First-principles data

Crystal	Space group	Method	Atomic volume [A^3/atom]	experiment
HfGeSi2O8	I-4m2, no. 119	SevenNet-l3i5 (machine-learned potential)	10	-
Pd2GeSi	Pmc2_1, no. 26	RPBE	16	-
Ta2Nb2CN3	C2/m, no. 12	MACE-MPA-0 (machine-learned potential)	11	-
Cu4BrCl3	P-43m, no. 215	LDA	19	-
dinickel germanide	P6_3/mmc, no. 194	PBEsol	11	-
SnPb3Se4	Pm-3m, no. 221	PBEsol	28	-
titanium disulfide	P-3m1, no. 164	optB88-vdW	20	volume 18.96 Å³/atom (diffraction)
Si3SnGe2	Cm, no. 8	PET-OMat-S (machine-learned potential)	24	-
AlCl3	Pm-3m	SevenNet-l3i5 (machine-learned potential)	26	AlCl3 (C2/m): volume 22.09 Å³/atom (diffraction)
Ta2NbMoCo12	Imm2, no. 44	PBE	12	-
rhombohedral barium titanate	-	PBEsol	13	volume 12.84 Å³/atom (diffraction)
MgZnO2	Cm, no. 8	optB88-vdW	12	-
antifluorite Li2S	Fm-3m	PBE	15	volume 15.62 Å³/atom (diffraction)
In2AlGaN4	Pm	GFN1-xTB (tight binding)	15	-
Ca4P2O	I4/mmm, no. 139	MACE-MPA-0 (machine-learned potential)	22	-
NaTaO3	R3c	MACE-MPA-0 (machine-learned potential)	12	NaTaO3 (Pnma): volume 12.54 Å³/atom (diffraction)